Simulation summary

Crystal & Space group & System & expt. & Theory & Remark & Result \\
\hline
Cu3As2O8 & P-1 & Si substituting for As, 1 in 4 & - & B3LYP & not the ground state; doubtful: it relaxed to a cell whose proportions differ from the given one's by over 8% & computed widest gap near the Fermi level 1.849 eV; computed gap between filled and empty levels 1.849 eV; net spin moment of the cell 5 μB; largest spin moment on one atom 0.752 μB \\
Hf1 O8 Ti2 V1 & No. 8 & substitutional S on the O site (S(O)) (site 2 of 8), 1/32 substitution & - & HSE06 & doubtful & computed widest gap near the Fermi level 2.812 eV \\
perovskite gadolinium scandate & - & - & - & PBEsol & - & computed widest gap near the Fermi level 3.283 eV; computed gap between filled and empty levels 3.283 eV \\
In3AlPSb3 & Pmm2 & neutral P interstitial, 32-atom cell & - & HSE06 & - & computed widest gap near the Fermi level 0.504 eV; computed gap between filled and empty levels 0.504 eV; net spin moment of the cell 1 μB; largest spin moment on one atom 0.222 μB \\
KBi2SbO6 & R3 & - & - & PBEsol & - & computed widest gap near the Fermi level 2.529 eV; computed gap between filled and empty levels 2.529 eV \\
Cd4 O7 Se1 Zn4 & No. 8 & closely spaced dopants & - & HSE06 & - & computed widest gap near the Fermi level 0.319 eV; computed gap between filled and empty levels 0.319 eV \\
ordered In0.2Al0.8N & No. 44 & neutral N vacancy (VN) (next to 3 Al and 1 In), 50 atoms per supercell & In0.2Al0.8N (alloy, P63mc): band gap 4.24 eV (film, along c, 300 K, spectroscopic ellipsometry) & HSE06 & - & computed widest gap near the Fermi level 2.433 eV; computed gap between filled and empty levels 0.904 eV; net spin moment of the cell 1 μB; largest spin moment on one atom 0.068 μB \\
Ga1 In1 S1 Te1 & - & substitutional Sn on the Ga site (SnGa) in a sheet, 1/9 substitution & - & r2SCAN & - & computed widest gap near the Fermi level 0.741 eV; computed gap between filled and empty levels 0.000 eV \\
P1 Se4 Y1 & - & 2D slab & - & HISS+SOC & - & computed widest gap near the Fermi level 2.678 eV; computed gap between filled and empty levels 2.678 eV \\
Ga7 In1 Se7 Te1 & No. 156 & neutral In-on-Ga antisite defect (InGa) (site 4 of 7), 48 atoms per supercell & - & HSE06+D3(BJ) & - & computed widest gap near the Fermi level 0.934 eV; computed gap between filled and empty levels 0.934 eV \\
Al1 As1 Ga5 N5 & No. 156 & - & - & HSE06 & - & computed widest gap near the Fermi level 0.206 eV; computed gap between filled and empty levels 0.206 eV \\
ordered GaTe0.25S0.75 & No. 156 & - & - & HSE06+D3(BJ) & - & computed widest gap near the Fermi level 1.030 eV; computed gap between filled and empty levels 1.030 eV \\
Rb2ThCl2I4 & C2/m & neutral O interstitial, 36-atom cell & - & HSE06 & - & computed widest gap near the Fermi level 3.440 eV; computed gap between filled and empty levels 3.440 eV \\
ordered Ag2S0.5Se0.5 & No. 99 & substitutional Cu on the Ag site (CuAg), 1/16 substitution & - & HSE06 & - & computed widest gap near the Fermi level 1.730 eV; computed gap between filled and empty levels 1.730 eV \\
F3 K1 O1 Te1 & No. 4 & substitutional vanadium on the Te site, 1/4 substitution & - & HSE06 & doubtful & computed widest gap near the Fermi level 4.290 eV \\
V2Si2O7 & Fd-3m & - & - & HSE06 & - & computed widest gap near the Fermi level 3.648 eV; computed gap between filled and empty levels 3.648 eV; largest spin moment on one atom 1.690 μB \\
ordered GeS0.375Se0.625 & No. 1 & neutral S-on-Se antisite defect (SSe) (site 3 of 4), 32 atoms per supercell & - & HSE06 & - & computed widest gap near the Fermi level 1.593 eV; computed gap between filled and empty levels 1.593 eV \\
M-type GdTaO4 & C2/c & Al substituting for Ta, 1 in 4 & - & HSE06 & - & computed widest gap near the Fermi level 4.212 eV; computed gap between filled and empty levels 1.105 eV; net spin moment of the cell 26 μB; largest spin moment on one atom 6.938 μB \\
In5 S6 Tl1 & No. 11 & substitutional Cd on the In site (CdIn) (site 4 of 5), 1/20 substitution & - & DD-RSH-CAM & - & computed widest gap near the Fermi level 1.060 eV; computed gap between filled and empty levels 0.678 eV; net spin moment of the cell 1 μB; largest spin moment on one atom 0.122 μB \\
Cs4 Se9 Sn3 Sr1 & No. 146 & - & - & HSE06 & - & computed widest gap near the Fermi level 2.619 eV; computed gap between filled and empty levels 2.619 eV \\
Ba1 Bi1 La1 Ni1 O6 & No. 8 & - & - & HISS & - & computed widest gap near the Fermi level 0.493 eV; computed gap between filled and empty levels 0.493 eV \\
pyrochlore calcium pyroniobate & - & substitutional Fe on the Nb site (FeNb), 1/8 substitution & undoped Ca2Nb2O7 (phase not stated): band gap 4.3 eV (powder) & HSE06 & doubtful & computed widest gap near the Fermi level 0.649 eV \\
LuTaO4 & P2/c & - & - & r2SCAN & - & computed widest gap near the Fermi level 4.634 eV; computed gap between filled and empty levels 4.634 eV \\
Ag1 F6 Ti1 & No. 2 & neutral Ag vacancy (VAg), 32 atoms per supercell & - & HSE06 & - & computed widest gap near the Fermi level 2.920 eV; net spin moment of the cell 1 μB; largest spin moment on one atom 0.368 μB \\
Sn5S6Se4 & Cm & Al substituting for Sn (next to 6 S), 1 in 10 & undoped SnS1.2Se0.8 (alloy, P-3m1): optical gap 1.71 eV (300 K, piezoreflectance) & optB86b-vdW & - & computed widest gap near the Fermi level 0.785 eV; computed gap between filled and empty levels 0.000 eV \\
CdHg4As2I4 & P21 & neutral Hg vacancy (site 4 of 4), 44-atom cell & - & PBEsol & - & computed widest gap near the Fermi level 0.800 eV; computed gap between filled and empty levels 0.059 eV \\
Rb2Cu2TiTe4 & C222 & Zn substituting for Cu (site 2 of 2), 1 in 8 & - & r2SCAN & - & computed widest gap near the Fermi level 0.857 eV; computed gap between filled and empty levels 0.128 eV \\
Hf2 O6 Pb1 Sr1 & No. 38 & - & - & GW (G0W0 from r²SCAN) & - & computed widest gap near the Fermi level 4.742 eV; computed gap between filled and empty levels 4.742 eV \\
BiSb2GaSe6 & - & Cd substituting for Ga in a sheet, 1 in 4 & - & HSE06 & - & computed widest gap near the Fermi level 0.981 eV; computed gap between filled and empty levels 0.000 eV \\
N4 Si1 Sn1 Zn2 & No. 82 & - & - & PBEsol+SOC & - & computed widest gap near the Fermi level 1.415 eV; computed gap between filled and empty levels 1.415 eV \\
Ba2Ta2O7 & C2/m & neutral Ta vacancy, 33-atom cell & - & optPBE-vdW & doubtful & computed widest gap near the Fermi level 1.834 eV \\
Cd2 Hg3 S3 Se2 & No. 44 & - & - & HSE06 & - & computed widest gap near the Fermi level 0.725 eV; computed gap between filled and empty levels 0.725 eV \\